Computed values

Ni2PtWGe2 (No. 99); r2SCAN; mean atomic volume: 13.6 Å^3/atom
CuPdPt2Mg4 (No. 166); PET-OMat-S (machine-learned potential); Hill-averaged shear modulus G_H: 23.92 GPa; Young's modulus (Voigt–Reuss–Hill average): 66.45 GPa; single-crystal elastic constant C11: 166.9 GPa; single-crystal elastic constant C12: 76.41 GPa; single-crystal elastic constant C13: 55.32 GPa; single-crystal elastic constant C33: 188.3 GPa
CrCdO6I (P-31m); r2SCAN (remark: doubtful); E_form: -0.94 eV per atom
Hf2SnSr3O9 (No. 123), at 1.5 GPa; TPSS; orientationally averaged effective hole mass (harmonic average): 1.288 m0
Sn3Si4C2Ge5 (No. 160); r2SCAN; E_form: 0.40 eV per atom
hexagonal yttria (No. 164), -1% uniaxial strain along [11-20]; PBEsol; mean atomic volume: 13.2 Å^3/atom [measured: unstrained Y2O3 (Ia-3): volume 14.87 Å³/atom (diffraction)]
Mo2Ir2Si3Ge (No. 99); r2SCAN; density of states within about 0.2 eV of the Fermi energy: 0.651 states/eV per atom
C14H22Cl2Cu2N4O2 (No. 2), at 4 GPa; r²SCAN+D3(BJ); calculated E_g^dir: 0.892 eV
scheelite-type yttrium orthovanadate, +2.4% biaxial strain in the (100) plane; r2SCAN; orientationally averaged effective hole mass (harmonic average): 2.189 m0; strain-induced change in total energy: 8.694 meV/atom; average in-plane stress (σ_xx + σ_yy)/2 (tensile > 0): 4.943 GPa
Cu3Nb4 (No. 139); r2SCAN; density of states within about 0.2 eV of the Fermi energy: 0.828 states/eV per atom
Al4Se4BrClI2 (No. 1); r²SCAN+D3(BJ) (remark: doubtful); average electron effective mass: 0.43 m0
Pd5SnTe2 (I4/mmm), -2% biaxial strain in the (001) plane; LDA; calculated band-gap energy: 0.00 eV
Ga5IrU (No. 123), +1.5% uniaxial strain along [100], other dimensions held; SevenNet-0 (machine-learned potential); wavenumber of the lowest-lying optical phonon at the Brillouin zone centre (negative if imaginary): 68.79 cm-1
Na2SiN2 (No. 12), on the lattice of Na2CN2; HSE06 (remark: doubtful); orientationally averaged effective hole mass (harmonic average): 1.602 m0
Tl2Ti2O7 (C2/m); HSE06; ρ: 6.427 g/cm³; mean NN distance: 1.892 Å; lattice parameter a: 6.618 Å; length of lattice vector b: 9.321 Å; unit cell dimension c: 5.259 Å; ∠(a, c) of the conventional cell: 100.9 deg
AlZn2Y (No. 194); r2SCAN; ρ: 5.433 g/cm³; mean NN distance: 2.699 Å; lattice parameter a: 4.330 Å; unit cell dimension c: 9.285 Å; average Zn-site bond length (11 nearest neighbors): 2.882 Å